Calculated properties

Compound  Symmetry  Method  Remark  Result  experimental value
hexagonal ScNi₅  #191  SevenNet-l3i5 (machine-learned potential)  -  volume 12.8 Å³ per atom  volume = 12.34 Å³/atom (diffraction)
rhombohedral Li₄Rh₂ZnPb  #160  LAK  doubtful: it includes the strain energy of another functional's geometry  formation energy -0.27 eV per atom  -